DFT results

MACE-MPA-0 (machine-learned potential) gives the (100) surface of Fe2MnGeN (space group I4/mcm) (5.1 Å film) (remark: not the ground state) a surface energy of 1.27 J/m2.

WC gives the (11-20) face of trigonal Sr2Ca4La (space group P3m1, No. 156) (7.8 Å thick) (remark: doubtful: it includes the strain energy of another functional's geometry) a surface energy of 0.71 J/m2.

DFT-PBEsol predicts that Zn incorporated on the Ag sublattice (next to 9 Ag and 3 Co) in hexagonal CoAg (space group P-6m2, No. 187) (1/27 substitution) has a lattice constant a of 2.686 Å, a lattice constant c of 13.07 Å, a mean distance from the doped site to its 12 nearest neighbours of 2.725 Å and a change in volume per atom of -0.491 %.

r²SCAN+SOC predicts that Al incorporated on the Ga sublattice in tetragonal PdNiGa (space group P4/nmm, No. 129) (1/8 substitution) has a density of states within about 0.4 eV of the Fermi level of 0.591 states/eV per atom.

BEEF-vdW predicts that the (100) face of orthorhombic SrZnO2 (space group Pnma, No. 62) (11.6 Å thick) has an ionization energy of 5.26 eV.

DFT-r2SCAN gives the (10-10) face of trigonal Rh2Au3Zn4 (space group P-3m1, No. 164) (7.4 Å thick) a work function of 4.56 eV.

PET-MAD-S 1.6 (machine-learned potential) gives tetragonal BaScAs (space group P4/nmm, No. 129) an elastic constant C44 of 2.99 GPa, a Poisson's ratio (Hill average) of 0.321, a longitudinal speed of sound in a polycrystal of 2.987 km/s, a transverse speed of sound in a polycrystal of 1.532 km/s and an elastic Debye temperature of 159.5 K.

DFT-PBEsol predicts that the (001) face of tetragonal Ir2NiO6 (space group P42/mnm, No. 136) (18.5 Å thick) (remark: doubtful) has a net magnetic moment of 0.23 μB/atom.

DFT-HSE06 predicts that the (010) surface of Rh3Zn2Al (space group Cmmm) (18.9 Å film) (remark: doubtful: it includes the strain energy of another functional's geometry) has a surface energy of 2.13 J/m2.

r²SCAN+D3(BJ) predicts that monoclinic In3Ga5Se4S4 (space group Pm, No. 6) has a calculated smallest direct gap of 1.358 eV.

DFT-HSE06 predicts that Si incorporated on the Al sublattice (site 2 of 5) in monoclinic In3Al5PAs7 (space group Cm, No. 8) (1/15 substitution) (remark: doubtful) has a calculated widest gap near the Fermi level of 1.003 eV.

TM gives Hf incorporated on the Ta sublattice in monoclinic TaZn2Al5 (space group C2/m, No. 12) (1/4 substitution) a density of states within about 0.4 eV of the Fermi level of 0.365 states/eV per atom.

r²SCAN+D4 gives Si incorporated on the Sb sublattice in tetragonal In4P2AsSb (space group P-4m2, No. 115) (1/4 substitution) (remark: doubtful) a net spin moment of the cell of 0.333 μB and a largest spin moment on one atom of 0.121 μB.

DFT-PBEsol predicts that Cs substituting for Ba in BaCa2Mg (space group C2/m) (1 in 8) has a density of states within about 0.4 eV of the Fermi level of 1.133 states/eV per atom.

HSE06+D3(BJ) predicts that monoclinic SrAs2F8 (space group C2/m, No. 12) has a calculated band gap of 6.64 eV.

PET-OMat-S (machine-learned potential) gives Au incorporated on the Pd sublattice (14-fold site) in trigonal Mg2Pd4In3 (space group P-3m1, No. 164) (1/16 substitution) a substitution energy of 0.40 eV.

r²SCAN+D3(BJ) predicts that Te substituting for I in Ba2AgO6I (space group R-3) (1 in 4) (remark: doubtful) has a net spin moment of the cell of 0.407 μB and a largest spin moment on one atom of 0.103 μB.

DFT-PBEsol gives the (110) face of tetragonal Pt3Cu2 (space group P4/m, No. 83) (12.9 Å thick) a surface energy of 2.21 J/m2.

DFT-HSE06 gives inverse trirutile WV2O6 a density of states within about 0.4 eV of the Fermi level of 0.001 states/eV per atom and a largest spin moment on one atom of 1.627 μB. Experiment gives it an ordered moment of 0.9 μB (for V, neutron powder diffraction).

DFT-HSE06 predicts that Cu incorporated on the Si sublattice in hexagonal Mn2Ni3Si (space group P63/mmc, No. 194) (1/6 substitution) has a substitution energy of 2.19 eV.

DFT-HSE06 predicts that tetragonal Fe3Co4Pt (space group I4/mmm, No. 139) has a density of states within about 0.4 eV of the Fermi level of 0.366 states/eV per atom, a spin polarisation near the Fermi level of -40.58 % and a largest spin moment on one atom of 3.426 μB.

DFT-HSE06 predicts that Sn substituting for In (next to 3 As and 1 Sb) in InAl2As2Sb (space group Pm) (1 in 4) has a calculated widest gap near the Fermi level of 0.475 eV and a calculated gap between filled and empty levels of 0.000 eV.

r²SCAN+SOC predicts that orthorhombic ZrMoSi (space group Pnma, No. 62) (remark: doubtful: it includes the strain energy of another functional's geometry) has a formation energy of -0.77 eV/atom.

DFT-PBEsol predicts that monoclinic CoMnS3 (space group P21/m, No. 11) has a density of states within about 0.2 eV of the Fermi level of 0.453 states/eV per atom, a spin polarisation near the Fermi level of -21.04 % and a largest spin moment on one atom of 2.183 μB.

DFT-HSE06 predicts that orthorhombic Pb4SnTe5 (space group Immm, No. 71) has a calculated band gap of 0.90 eV. Measurements on Pb0.8Sn0.2Te (alloy, Fm-3m) find a band gap of 0.21 eV (300 K, p-type, electrolyte contact, near-surface region, capacitance-voltage extrapolation).

DFT-r2SCAN predicts that Zn incorporated on the Cu sublattice in tetragonal TiPt2Cu (space group P4/mmm, No. 123) (1/8 substitution) has a lattice constant a of 3.247 Å, a lattice constant c of 5.518 Å, a mean distance from the doped site to its 10 nearest neighbours of 2.695 Å and a change in volume per atom of 0.420 %.

r²SCAN+D3(BJ)-ATM predicts that the (110) surface of LiGaO2 (space group I-42d) (7.9 Å film) has a calculated band gap of 3.27 eV. Experimentally, bulk LiGaO2 (orthorhombic, Pna21) has a band gap of 5.6 eV.

DFT-PBEsol predicts that a neutral Pb vacancy (next to 2 S, 3 Se and 1 Te) in Pb5SSe3Te (space group Cm) (30-atom cell) has a calculated widest gap near the Fermi level of 0.599 eV and a calculated gap between filled and empty levels of 0.000 eV.

SOGGA predicts that N incorporated on the O sublattice (6-fold site) in tetragonal SrTiO3 (space group I4/mcm, No. 140) (1/24 substitution) has a calculated widest gap near the Fermi level of 1.386 eV and a calculated gap between filled and empty levels of 0.000 eV. In experiments on undoped SrTiO3 (I4/mcm), the band gap is 3.2 eV (single crystal, 4.2 K, spectroscopic ellipsometry).

WC gives the (001) face of monoclinic Ba2MgO3 (space group C2/c, No. 15) (6.2 Å thick) an electron affinity of 0.74 eV.

DFT-HSE06 predicts that a neutral Pd monovacancy (site 3 of 5) in tetragonal PtPd12Sn3 (space group P4/mmm, No. 123) (32-atom host supercell, chemical potentials taken from the elemental phases) (remark: doubtful: it includes the strain energy of another functional's geometry) has a formation energy of 1.17 eV.

PET-OMat-S (machine-learned potential) gives rhombohedral HgZn4STe4 (space group R3m, No. 160) a formation energy of -0.41 eV/atom.